Simulation summary

Formula	Symmetry	System	Method	Remark	Result	lab value
Cu4 La1 Pd8	C2/m	-	HISS	-	electronic DOS in a window of about ±0.4 eV centered on the Fermi energy 0.262 states/eV per atom	-
Pd2 Sc3 (100)	P4/mbm	10.9-Å-thick slab	LDA	-	electron work function 3.9 eV	-
Ga2 Ti1 (001)	I4_1/amd	6.0-Å-thick slab	r2SCAN	-	mean nearest-neighbor separation 2.708 Å; film thickness measured between the outermost atomic centers 4.353 Å; closest atom–atom distance 2.669 Å	-
Hf3 Se8 Zr1	P1	-	PBEsol	-	reciprocal of the direction-averaged inverse hole effective mass 0.251 m₀; alloy formation enthalpy from the Pca21 parent compounds ZrSe2 and HfSe2 -0.081 meV atom⁻¹	-
As1 O8 Sc2 V1	I-4m2	-	TPSS	-	enthalpy of formation -2.6 eV per atom	-
Ba2 La4 O2 Sb3	I4/mmm	-	MACE-MPA-0 (machine-learned potential)	without LO-TO splitting	maximum zone-center phonon frequency (no LO-TO splitting) 228 cm⁻¹	-
Ag1 Mg3 Sr4 (110)	P4/mmm	14.3-Å-thick slab	PBEsol	-	electronic DOS in a window of about ±0.2 eV centered on the Fermi energy 0.861 states/eV per atom	-
Ga1 S1	R-3m	Li dopant on a Ga site, 1 in every 14 substituted	HSE06	-	calculated largest energy gap near the Fermi level 1.662 eV; calculated E_gap (HOMO-LUMO) 1.662 eV	Ga1 S1 (3-layer polytype, R-3m): band gap = 2.55 eV (film, room-temperature photoluminescence)
Cu2Al5	R-3m	-	r²SCAN+rVV10	-	electronic DOS in a window of about ±0.4 eV centered on the Fermi energy 0.325 states/eV per atom	-
Cu1 Ti1 Zr1	P4/nmm	-	HSE06	-	electronic DOS in a window of about ±0.4 eV centered on the Fermi energy 0.566 states/eV per atom; G_H 48.58 GPa; Young's modulus (Voigt–Reuss–Hill average) 128.0 GPa; elastic tensor component C11 154.8 GPa; elastic tensor component C12 107.2 GPa; elastic tensor component C13 77.26 GPa	-
TaRuRh2	P4/mmm	Ir substituting for Ru, 1 in 8	LDA	-	electronic DOS in a window of about ±0.4 eV centered on the Fermi energy 0.760 states/eV per atom	-
Sc2SbSe	Pnma	-	PET-OMat-S (machine-learned potential)	-	volume per atom 24 A^3/atom	-